Q: What does DFT-PBEsol give for Fe4O5 (Cmcm, orthorhombic)?
A: The spin moment of Fe is 3.33 μB and the spin moment of O is 0.15 μB.

Q: What does HSE06+D3 give for NaInSe2 (R-3m)?
A: The lattice constant a is 3.925 Å and the lattice constant c is 20.317 Å.
As measured, NaInSe2 (R-3m) has a = 3.972, c = 20.89 Å (powder, X-ray diffraction).

Task: estimate the vdW-DF-cx result for wurtzite beryllium oxide.
Answer: longitudinal speed of sound 11.8 km/s, transverse speed of sound 7.17 km/s and Debye temperature 1233 K
As measured, BeO (P63mc) has a longitudinal speed of sound of 11.44 km/s (ceramic, 99.9% pure, 0.6% porosity), a transverse speed of sound of 7.41 km/s (298 K) and a Debye temperature of 1173 K.

Q: What does r²SCAN0 give for diaspore (aluminum oxyhydroxide)?
A: The isotropic shear modulus is 127 GPa, the isotropic Young's modulus is 302 GPa, the isotropic Poisson's ratio is 0.189, the elastic constant C11 is 361 GPa, the elastic constant C12 is 101 GPa and the elastic constant C13 is 73.6 GPa.
As measured, it has a shear modulus of 117.2 GPa (by Brillouin spectroscopy, on a single crystal).

Q: What does BLYP give for Mn3Sn (P6_3/mmc, hexagonal)?
A: The isotropic shear modulus is 38.8 GPa, the isotropic Young's modulus is 101 GPa, the isotropic Poisson's ratio is 0.296, the elastic constant C11 is 131 GPa, the elastic constant C12 is 64.2 GPa and the elastic constant C13 is 53.9 GPa.
When it is measured, the C13 is 18.1 GPa (hexagonal kagome, antiferromagnetic, single crystal, 300 K, resonant ultrasound spectroscopy).

Task: estimate the CAM-B3LYP result for wolframite-type indium tantalate (on the r2SCAN structure).
Answer: computed least direct gap 8.65 eV

Task: estimate the DFT-HSE06 result for Na2ZnGe2Se6 (I4/mcm, tetragonal).
Answer: formation energy -0.72 eV/atom

Task: estimate the revTPSS result for Na2In2SiS6 (Cc, monoclinic).
Answer: volume 25.6 Å³/atom
As measured, Na2In2SiS6 (Cc) has a volume of 24.43 Å³/atom (293 K, diffraction).